First-principles data

GLLB-SC predicts that zinc-blende SiGe [F-43m] (+1% biaxial strain in the (001) plane, other dimensions held) has a harmonic average of the effective mass of holes over crystal directions of 0.160 mₑ.

PET-OMat-S (machine-learned potential) predicts that HfW3Al2C2 [P3m1] has a formation energy from the elements of -0.2 eV per atom.

DFT (PBE) gives altaite (lead telluride) (+0.75% biaxial strain in the (001) plane) a computed direct gap E_g,dir of 0.803 eV. As measured, unstrained PbTe (rocksalt, Fm-3m) has a smallest direct gap of 0.32 eV (300 K, direct).

PET-OMAD-S (machine-learned potential) gives rocksalt scandium antimonide [Fm-3m] (at 4.5 GPa) a mean atomic volume of 23 Å3/atom. Experimentally, ScSb (Fm-3m) at ambient pressure has a volume of 24.87 Å³/atom (diffraction).